Simulation summary

We ran PBE+D3(BJ) on a neutral Te vacancy (site 1 of 4) in In2TeSe (space group P1) (32-atom cell, from the pure elements) and found that its formation enthalpy is 1.52 eV.
We ran SevenNet-l3i5+D3(BJ) (machine-learned potential) on rutile-type ZrO₂(001) surface (space group P4₂/mnm) (8.1 Å thick) and found that its E_surf is 2.02 J m⁻². In the lab, ZrO2 (amorphous) shows a mean surface energy of 0.7 J/m² (surface enthalpy, derived from calorimetric data).
When orthorhombic ordered W₀.₅Mo₀.₅Si₂(010) surface (space group Cmmm) (11.7 Å thick) is calculated with PBEsol, the average distance from each atom to its closest neighbor is 2.546 Å, the slab thickness d between the centres of the outermost atoms is 10.23 Å and the smallest interatomic separation is 2.503 Å.
We ran PBE+D3(BJ) on S_N in cubic Ge₃N₄ (space group I-43d) (sublattice concentration 1/16) and found that its calculated largest eigenvalue gap in the neighborhood of the Fermi level is 0.832 eV and its calculated E_gap (HOMO-LUMO) is 0.000 eV.
When monoclinic Ga₂S₃(010) surface (6.4 Å thick) is calculated with CHGNet 0.3.0 (machine-learned potential), the E_surf is 0.15 J m⁻².
We ran PBE on In2GaAl3Sb6 (space group C2) and found that its E_f is -0.14 eV per atom.
When a 2D form of monoclinic YCl₃ (space group C2/m) (1-layer slab) is calculated with vdW-DF-cx, the conduction-band effective mass is 1.76 m₀.
We ran r2SCAN on rock salt MgO (remark: doubtful: it includes the strain energy of another functional's geometry) and found that its E_f is -3.04 eV per atom. Measurements on MgO (Fm-3m) find a formation enthalpy of -601 kJ/mol (cubic).
We ran PBE+D3(BJ) on Ga_Al (site 3 of 4) in orthorhombic Cu₃Al₅ (space group Pmm2) (with 10% gallium) and found that its density of states within about 0.4 eV of the Fermi energy is 0.329 states/eV per atom.
We ran PBEsol on the (001) surface of Ni3Cd2Sn2 (space group C2/m) (9.8 Å film) and found that its density of states within about 0.2 eV of the Fermi energy is 0.711 states/eV per atom.
We ran MACE-MPA-0 (machine-learned potential) on trigonal ordered Hg₀.₂₅Mg₀.₇₅S₀.₅Se₀.₅(11-20) surface (space group P3m1) (8.3 Å thick) and found that its E_surf is 0.36 J m⁻².
When orthorhombic VNbO₄(100) surface (space group Imm2) (5.9 Å thick) is calculated with PBEsol, the density of states within about 0.2 eV of the Fermi energy is 0.372 states/eV per atom, the spin polarization near the Fermi level is 90.91 % and the largest local spin magnetic moment μ_spin is 1.143 μB.
When tetragonal Co₂Cu₂Al(001) surface (space group I4/mmm) (21.9 Å thick) is calculated with PBE, the density of states within about 0.2 eV of the Fermi energy is 1.072 states/eV per atom, the spin polarization near the Fermi level is -64.59 % and the largest local spin magnetic moment μ_spin is 0.881 μB.
We ran PBE on tetragonal HfNi₂Si₂(100) surface (space group I4/mmm) (5.6 Å thick) and found that its E_surf is 2.21 J m⁻².
When delta-WN(11-20) surface (5.7 Å thick) is calculated with PBE (remark: doubtful), the density of states within about 0.2 eV of the Fermi energy is 0.348 states/eV per atom.
When tetragonal SrHfO₃ is calculated with SevenNet-0 (machine-learned potential), the volume per atom is 13.9 Å^3/atom.
When orthorhombic BiF₃(001) surface (7.6 Å thick) is calculated with GLLB-SC, the calculated direct gap E_g,dir is 7.384 eV.
When monoclinic ordered MgSe₀.₂₅S₀.₂₅Te₀.₅ (space group Pm) is calculated with PET-MAD-S 1.6 (machine-learned potential), the volume per atom is 28.7 Å^3/atom.
We ran PBE on a neutral N vacancy (site 3 of 3) in Nb4CN3 (space group Cm) (24-atom cell) and found that its average displacement of first-nearest-neighbor atoms away from the defect site is 0.032 Å and its largest host-atom relaxation distance is 0.040 Å.
When the (110) surface of fluorite CdF2 (space group Fm-3m) (3.8 Å film) is calculated with LDA, the calculated band gap E_g is 3.09 eV. In experiments on bulk CdF2 (Fm-3m), the band gap is 7.8 eV (an indirect gap, at an unstated temperature).
We ran LDA on the (100) surface of Mn2Fe3 (space group C2/m) (6.9 Å film) (remark: doubtful) and found that its average distance from each atom to its closest neighbor is 2.276 Å, its slab thickness d between the centres of the outermost atoms is 5.925 Å and its smallest interatomic separation is 2.248 Å.
We ran PW91 on monoclinic Ni₂Cu₃Al₅(010) surface (space group Cm) (6.0 Å thick) and found that its workfunction is 4.53 eV.
When monoclinic GeSi₂ (space group C2/m) is calculated with r2SCAN, the a-axis lattice constant is 16.97 Å, the unit-cell parameter b is 3.902 Å and the unit-cell edge length c is 7.805 Å.
When rhombohedral Zr₃Ta₂C₅(100) surface (space group R-3m) (11.2 Å thick) is calculated with PBEsol, the workfunction is 4.24 eV.